With WC, we obtain for rhombohedral Sb (R-3m) (remark: doubtful) a N(E) within ~0.2 eV of EF of 0.085 states/eV per atom.

Calculations on Ca4SnPbO8 (P2/m) ((100) in-plane biaxial strain of -1%) with r²SCAN yield a V/N of 13 Å³/atom.

Calculations on Al3GaO6 (R3) (+2% biaxial strain in the (0001) plane, other dimensions held) with GGA-PBEsol yield a hole effective mass (harmonic mean over directions) of 2.071 m_0, a ΔE vs. the undeformed cell of 12.28 meV/atom and an average in-plane stress (tensile positive) of 11.15 GPa.

Calculations on Al6PAs3Sb2 (P3m1) (external pressure of 4 GPa) with GGA-PBE yield an a of 4.049 Å, a lattice parameter c of 20.07 Å, a mass density of 3.852 g/cc, a mean nearest-neighbour distance of 2.452 Å, a smallest first-neighbour distance of aluminum of 2.354 Å and a longest Al–neighbour distance in the first coordination sphere of 2.636 Å.

With LAK, we obtain for KCuCrN2 (P-4m2) a highest spin magnetic moment among all atomic sites of 2.591 Bohr magnetons.

Calculations on Pb4Zr2Sb2O13 (Imm2) (-3.6% uniaxial deformation along [100]) with PET-OMat-S (machine-learned potential) yield a ΔE vs. the undeformed cell of 11.44 meV/atom and a longitudinal stress in uniaxial tension (+) or compression (−) of -6.996 GPa.

Calculations on LiAu2 (P-3m1) with GGA-PBEsol (remark: without LO-TO splitting) yield a top zone-centre optical mode of 411 cm^-1.

With GGA-PBEsol, we obtain for an ultrathin sheet of CrPS4 an a of 7.168 Å, a unit-cell parameter b of 10.79 Å, a mean nearest-neighbour distance of 2.107 Å and a thickness t measured between outermost atomic centres of 3.627 Å.

Calculations on Cd2HgS3 (I-4m2) ((001) in-plane biaxial strain of +1%) with HSE06@PBE (remark: doubtful: the k-mesh, or the interpolation on it, may be too coarse) yield a calculated Eg^dir of 1.312 eV.

Experiment gives NiWO4 (P2/c) an ordered moment of 2.25 μB (for Ni, by neutron diffraction, on a single crystal). With vdW-DF, we obtain for monoclinic NiWO4 (in the ferromagnetic phase) a highest spin magnetic moment among all atomic sites of 1.581 Bohr magnetons.

With GGA-PBEsol, we obtain for K2TeI6 (Fm-3m) an effective mass of electrons of 0.22 m_0.

With PBE+U, we obtain for Cs2LiFe3F12 (C2/m) an E_f of -2.9 eV per atom.

With r2SCAN+rVV10, we obtain for ordered Sc0.8Ga0.2N (Immm) a V/N of 11 Å³/atom.

Calculations on GaAlAs2 (Pmn21) with PBE+D3(BJ) yield a calculated electronic band gap of 0.9 eV.

With GGA-PBE, we obtain for RbBiRu2O6 (P4/mmm) an a of 4.061 Å, a lattice parameter c of 7.608 Å, a mass density of 7.843 g/cc and a mean nearest-neighbour distance of 2.125 Å.

Calculations on ordered Cd0.75Zn0.25Te0.5Se0.5 (Cmm2) with GGA-PBEsol yield a calculated electronic band gap of 0.6 eV.

With MACE-MPA-0 (machine-learned potential), we obtain for ordered HfGe0.5Si0.5O4 (Cmmm) (remark: without LO-TO splitting) a top zone-centre optical mode of 802 cm^-1.

With GGA-PBE, we obtain for GePb3 (P-4m2) (external pressure of 2 GPa) a N(E) within ~0.2 eV of EF of 0.278 states/eV per atom.

When LaHg (Pm-3m) is measured, the volume is 28.25 Å³/atom (diffraction). Calculations on CsCl-type LaHg with PBE+D3 yield a V/N of 29 Å³/atom.

With MACE-MPA-0 (machine-learned potential), we obtain for Sc2O2Se (I4/mmm) a Hill-averaged shear modulus GH of 30.02 GPa, a VRH-averaged elastic modulus E of 80.58 GPa, a single-crystal elastic constant C11 of 213.2 GPa, a single-crystal elastic constant C12 of 47.02 GPa, a single-crystal elastic constant C13 of 29.45 GPa and a single-crystal elastic constant C33 of 144.8 GPa.

Calculations on MgCd2Zn3O6 (C222) ((010) in-plane biaxial strain of -1%) with PET-MAD-S 1.6 (machine-learned potential) yield a V/N of 13 Å³/atom.

With PET-OMat-S (machine-learned potential), we obtain for Co3Pt2Cu3 (P4mm) (remark: without LO-TO splitting) a top zone-centre optical mode of 244 cm^-1.

With GGA-PBEsol, we obtain for Cs2PtGe2 (P-3m1) (remark: doubtful: the gap is so narrow that the bands may be inverted) a hole effective mass (harmonic mean over directions) of 0.437 m_0.

Calculations on B4NPAs2 (Pmm2) (at 6 GPa) with LDA yield a calculated electronic band gap of 0.0 eV.